- tetragonal cadmium indium selenide (No. 111), under uniaxial strain of -3.6% in the [100] direction: PBE0 computed band gap 2.46 eV; vs expt.: unstrained CdIn2Se4 (α, P-42m): band gap = 1.55 eV (indirect, photoconductivity)
- Co (Fm-3m): PBEsol second-order elastic constant C12 195.3 GPa, second-order elastic constant C44 168.6 GPa, largest atomic spin magnetic moment 1.728 Bohr magnetons, Poisson's ratio (Hill) 0.288, longitudinal sound velocity vl (polycrystalline) 6.551 km/s, aggregate shear-wave velocity VS 3.573 km/s; vs expt.: C12 = 160 GPa (298 K), C44 = 92 GPa (298 K), Poisson's ratio = 0.337 (β (fcc), 298 K); Co (P63/mmc): transverse speed of sound = 3.04 km/s (polycrystal); Co (cubic close-packed (fcc), nanocrystalline, Fm-3m): ordered moment = 1.8 μB (film, 21.6 nm, for Co, 300 K, SQUID magnetometry); Co (hcp, P63/mmc): longitudinal speed of sound = 5730 m/s (293 K)
- monoclinic GeZr2O6 (No. 5), under uniaxial strain of +1.5% in the [001] direction: PBE a-axis length 9.969 angstrom, b lattice parameter 6.047 angstrom, c-axis length 6.504 angstrom, ρ 2.975 g/cm3, mean nearest-neighbour distance 1.853 angstrom, min. O–1NN distance 1.774 angstrom
- orthorhombic ditantalum pentoxide (No. 59), (001) biaxial strain, ε∥ = +2.4%, ε⊥ = 0: PBEsol mean nearest-neighbour distance 1.964 angstrom, min. Ta–1NN distance 1.932 angstrom, longest Ta bond length in the first coordination shell 2.248 angstrom
- tetragonal Cu2Cr2PAs (No. 99), shear strain of +5.4% between the [110] and [001] directions: PBEsol net magnetic moment μ 0.03 Bohr magnetons per atom
- hexagonal LaHg5 (No. 191): LDA density of states N(E) averaged over approximately EF ± 0.2 eV 0.473 states/eV per atom
- triclinic SrFe2P4O14 (No. 2), -1.5% (001) biaxial strain: PBEsol (remark: not the ground state; doubtful) hole effective mass (harmonic mean over directions) 1.535 mₑ
- rhombohedral Sc5In2N7 (No. 166), +1.5% (0001) biaxial strain: PBE computed band gap 0.84 eV
- rhombohedral In2ScAlN4 (No. 160), (0001) biaxial strain, ε∥ = +1%, ε⊥ = 0: SevenNet-0 (machine-learned potential) strain energy 3.047 meV/atom, average in-plane stress (σxx + σyy)/2 (tensile > 0) 4.145 GPa
- tetragonal RhCuAl2 (No. 123): PBEsol mean atomic volume 13.1 Å^3/atom
- V3Se4S2, sheet, on the lattice of Sn3Se4S2: PBEsol largest atomic spin magnetic moment 1.444 Bohr magnetons
- monoclinic GaAl5P6 (No. 8): r2SCAN (remark: doubtful) electron effective mass 0.33 mₑ
- tetragonal Ca2TiTaO6 (No. 123): PBE enthalpy of formation -3.09 eV per atom
- AuScHf2O6 (Pmm2): PBEsol computed smallest valence-to-conduction band gap at the same k-point 1.812 eV
- cubic CsBiO3 (No. 221), under uniaxial strain of -0.8% in the [001] direction: LDA mean atomic volume 16.3 Å^3/atom
- rhombohedral Sb2Te2S (No. 160): MACE-MPA-0+D3(BJ) (machine-learned potential) mean atomic volume 28.4 Å^3/atom